r2SCAN+rVV10 gives an isolated sheet of orthorhombic NaSnBr3 (sodium tin bromide) (Cmc21) (layer number N = 1) a CBM depth below vacuum of 3.8 eV.

r2SCAN+SOC gives a neutral In vacancy (site 3 of 8) in monoclinic In8P3AsSb4 (Pm) (relative to the pure elements, supercell of 32 atoms) (remark: doubtful: it includes the strain energy of another functional's geometry) a defect formation energy of 3.1 eV.

DFT-LDA predicts that a slab cut parallel to the (11-20) plane of RbScS2 (rubidium scandium sulfide) (film thickness ~10 Å) has an ionization potential of 4.4 eV.

TM gives Zr substituting for Y in hcp Y (P63/mmc) (1 in 36) (remark: doubtful: it includes the strain energy of another functional's geometry) an energy of substitution of 0.4 eV.

HSE predicts that a slab cut parallel to the (100) plane of intermetallic NiAu2In (~8 Å slab cut parallel to {110} of the tetragonal parent structure, with Ag occupying the outermost In sites) has a calculated Eg of 0.0 eV.

HSEsol predicts that a neutral Zn vacancy (next to 2 S and 2 Te) in Zn3S2Te (Imm2) (30-atom cell) has a calculated max. energy gap near EF of 1.600 eV and a calculated energy gap between occupied and unoccupied states of 1.600 eV.

HSE06+D3(BJ) predicts that substitutional Se on the S site (next to 2 Ti and 1 Zr) in monoclinic ordered Zr0.5Ti0.5S2 (C2/m) (1 of 24 replaced) has a calculated max. energy gap near EF of 1.057 eV and a calculated energy gap between occupied and unoccupied states of 1.057 eV.

HSE12s predicts that tetragonal intermetallic TiTa2W3 (P4/mmm) has a DOS near EF (about ±0.4 eV) of 0.921 states/eV per atom.

HSE predicts that a neutral Rh-on-Ag antisite in tetragonal intermetallic Rh2AgGa2 (P4/mbm) (relative to the pure elements, supercell of 30 atoms) (remark: doubtful: it includes the strain energy of another functional's geometry) has a defect formation energy of 0.1 eV.

GGA-PBEsol gives substitutional Ba on the Hf site in tetragonal Hf2Si (hafnium silicide) (I4/mcm) (1 of 16 replaced) a DOS near EF (about ±0.4 eV) of 0.578 states/eV per atom.

HSE gives the (11-20) surface plane of rhombohedral Hf2TiVN4 (hafnium titanium vanadium nitride) (R-3m) (6.2-Å-thick slab) a calculated Eg of 0.0 eV.

GGA-PBEsol predicts that rhombohedral Rb3K2CuP2 (rubidium potassium copper phosphide) (R-3m) has a G_VRH of 9.51 GPa, a Young's modulus (Voigt–Reuss–Hill average) of 24.65 GPa, an elastic tensor component C11 of 37.84 GPa, an elastic tensor component C12 of 14.86 GPa, an elastic tensor component C13 of 5.55 GPa and an elastic tensor component C33 of 53.48 GPa.

HSE gives substitutional Hf on the Nb site in trigonal Ba3FeNb2O9 (barium iron niobium oxide) (P-3m1) (1 of 6 replaced) (remark: doubtful: it includes the strain energy of another functional's geometry) an energy of substitution of -1.4 eV.

HISS predicts that an isolated sheet of monoclinic HfZr2TiS8 (hafnium zirconium titanium sulfide) (Pm) (layer number N = 1) has a calculated smallest valence-to-conduction band gap at the same k-point of 1.986 eV and a hole effective mass (harmonic mean over directions) of 0.259 m_e.

As measured, Sn3O4 (P21/c) has a band gap of 2.46 eV (powder, nanostructure, UV-vis diffuse reflectance). HSE gives monoclinic Sn3O4 (tin oxide) (P21/c) a calculated max. energy gap near EF of 2.484 eV and a calculated energy gap between occupied and unoccupied states of 2.484 eV.

GGA-PBEsol gives substitutional Ru on the Mn site in tetragonal intermetallic MnSn2 (I4/mcm) (12.5% Ru-doped) a DOS near EF (about ±0.4 eV) of 0.593 states/eV per atom, a near-EF spin polarization of -24.06 %, a net spin magnetization integrated over the cell of 15.12 μ_B and a highest spin moment of any atom of 2.704 μ_B.